When 24R-silicon carbide (ε_biax = +2% in the (0001) plane) is calculated with DFT (PBEsol), the mean electron mass is 0.42 electron masses. Experimentally, unstrained SiC (alpha, wurtzite, P63mc) has an electron mass of 0.6 m_e (300 K).
We ran optB88-vdW on niobium oxide arsenate (NbAsO5) (space group No. 9) and found that its mean electron mass is 0.78 electron masses.
When Ca2Cl3Br (space group P3m1) is calculated with PBE+D3(BJ), the energy of formation is -2.49 eV per atom.
When monoclinic GaAlO3 (space group No. 12) (ε_[100] = +1.6%, uniaxial) is calculated with DFT (PBEsol), the volume is 10.1 Å³ per atom.
When Na2La2Si3O10 (space group No. 139) is calculated with mBJ, the mean electron mass is 4.59 electron masses.
When scandium platinum silicide (Sc2Pt3Si2) (space group No. 55) is calculated with DFT (PBE), the lattice constant a is 6.415 Å, the lattice constant b is 8.741 Å, the lattice constant c is 4.068 Å, the density is 10.65 g/cm³, the mean distance to the nearest neighbour is 2.540 Å and the shortest distance from Pt to its first shell of neighbours is 2.414 Å. When it is measured, a = 6.349, b = 8.68, c = 4.032 Å (298 K, diffraction, on the paper's own axes).
When CdMnBi2 (space group P4/nmm) is calculated with DFT (PBEsol) (remark: not the ground state), the energy of formation is 0.28 eV per atom.
When PZO (PbZrO3) (space group No. 99) is calculated with DFT (PBEsol), the calculated band gap is 2.11 eV.
When LiLaZn4Ge4 (space group P4mm) (+3% uniaxial strain along [110]) is calculated with DFT (PBEsol), the density of states within about 0.2 eV of the Fermi level is 0.198 states/eV per atom, the energy relative to the unstrained cell is 2.809 meV/atom and the uniaxial stress, positive in tension is 2.170 GPa.
We ran GW (G₀W₀@PBE) on cubic perovskite BTO and found that its calculated smallest direct gap is 3.182 eV. When it is measured, the band gap is 3.41 eV (thermal gap from high-temperature equilibrium conductivity (above 600 C), conductivity minimum vs PO2).
When the Nd-V-Pd compound NdV8Pd4 (space group No. 139) is calculated with DFT (PBE), the energy of formation is -0.05 eV per atom.
When InB3N4 (space group No. 25) is calculated with PBE+D3(BJ), the volume is 11.2 Å³ per atom.
When the Fe-Co-Pd-Ni compound Fe3Co3Pd2Ni4 (space group No. 8) (ε_[100] = +2.4%, uniaxial) is calculated with DFT (PBEsol), the longest distance from Ni to its first shell of neighbours is 2.625 Å and the mean transverse strain is -0.723 %.
When Hf3GeO8 (space group P2/m) is calculated with DFT (r2SCAN), the density is 8.748 g/cm³, the mean distance to the nearest neighbour is 1.994 Å, the lattice constant a is 4.709 Å, the lattice constant b is 3.142 Å, the lattice constant c is 9.443 Å and the β of the conventional cell is 90.90 °.
When titanium disulfide (TiS2) (space group No. 164) (ε_biax = +1% in the (0001) plane) is calculated with r2SCAN+rVV10, the lowest optical phonon at the zone centre (negative if imaginary) is 142.7 cm⁻¹.
We ran DFT (PBE) on CoPtNi (space group Imm2) (+2% biaxial strain in the (001) plane, other dimensions held) and found that its density of states within about 0.2 eV of the Fermi level is 1.026 states/eV per atom, its mean Fermi velocity is 3.069 10⁵ m/s, its spin polarisation near the Fermi level is -66.32 %, its largest spin moment on one atom is 2.014 μB, its energy relative to the unstrained cell is 12.92 meV/atom and its mean in-plane stress, positive in tension is 8.725 GPa.
When calcium nickel phosphide (Ca2Ni6P5) (space group No. 139) (+3% [001] uniaxial strain, lateral dimensions fixed) is calculated with DFT (PBEsol), the density of states within about 0.4 eV of the Fermi level is 0.582 states/eV per atom, the energy relative to the unstrained cell is 8.280 meV/atom and the uniaxial stress, positive in tension is 6.427 GPa.
We ran SevenNet-0 (machine-learned potential) on ScAlB2N4 (space group No. 6) (ε_[001] = -3%, uniaxial) and found that its energy relative to the unstrained cell is 6.865 meV/atom and its uniaxial stress, positive in tension is -8.326 GPa.
When a 2D slab of Sn2STe (in-plane strain: +4%, biaxial) is calculated with LAK, the ionization potential is 4.53 eV.
We ran PET-OMAD-S (machine-learned potential) on La3GeI5 (space group P-1) and found that its shear modulus (Hill average) is 5.20 GPa, its Young's modulus (Hill average) is 13.94 GPa, its Poisson's ratio (Hill average) is 0.339, its longitudinal speed of sound in a polycrystal is 1.998 km/s, its transverse speed of sound in a polycrystal is 0.987 km/s and its elastic Debye temperature is 97.44 K.
When AuGaSeTe (space group Cc) is calculated with DFT (PBEsol), the density is 7.356 g/cm³, the mean distance to the nearest neighbour is 2.527 Å, the lattice constant a is 8.541 Å, the lattice constant b is 8.509 Å, the lattice constant c is 7.202 Å and the β of the conventional cell is 125.3 °.
When the Sr-Hf-Co-Ga compound SrHfCo2Ga10 (space group No. 47) is calculated with DFT (r2SCAN), the density of states within about 0.4 eV of the Fermi level is 0.277 states/eV per atom.
We ran SevenNet-l3i5+D3(BJ) (machine-learned potential) on SrSe (space group Fm-3m) (on the lattice of SrTe) and found that its shear modulus (Hill average) is 13.71 GPa, its Young's modulus (Hill average) is 31.87 GPa, its elastic constant C11 is 30.68 GPa, its elastic constant C12 is 8.26 GPa, its elastic constant C44 is 15.68 GPa and its Poisson's ratio (Hill average) is 0.162.
We ran MACE-MPA-0 (machine-learned potential) on barium phosphide (Ba3P) (space group No. 193) (under 2 GPa) (remark: without LO-TO splitting) and found that its top optical phonon is 249 cm⁻¹.
We ran DFT (PBEsol) on lithium scandate (LiScO2) (space group No. 166) and found that its energy of formation is -3.06 eV per atom.
When B2 TiRu (under 6 GPa) is calculated with DFT (LDA), the volume is 13.5 Å³ per atom. In the lab, TiRu (Pm-3m) at ambient pressure shows a volume of 14.42 Å³/atom (diffraction).
We ran PET-OMAD-S (machine-learned potential) on Y2Sc2InN5 (space group R3m) and found that its volume is 12.7 Å³ per atom.
We ran MACE-MPA-0 (machine-learned potential) on Pt4Pd (space group C2/m) (-1% biaxial strain in the (001) plane) and found that its volume is 15.5 Å³ per atom.
We ran DFT (PBE) on the Rb-Ni-Hg-Bi compound Rb6NiHgBi4 (space group No. 59) and found that its lattice constant a is 5.843 Å, its lattice constant b is 15.88 Å and its lattice constant c is 12.02 Å.
When magnesium cadmium zinc oxide (MgCdZn2O4) (space group No. 6) is calculated with MACE-MPA-0 (machine-learned potential), the volume is 13.4 Å³ per atom.
We ran DFT (PBEsol) on In4N3As (space group No. 38) (ε_biax = +2% in the (010) plane) and found that its density of states within about 0.2 eV of the Fermi level is 0.124 states/eV per atom.
We ran PET-OMat-S (machine-learned potential) on titanium tantalum silicide (TiTaSi2) (space group No. 25) and found that its energy of formation is -0.38 eV per atom.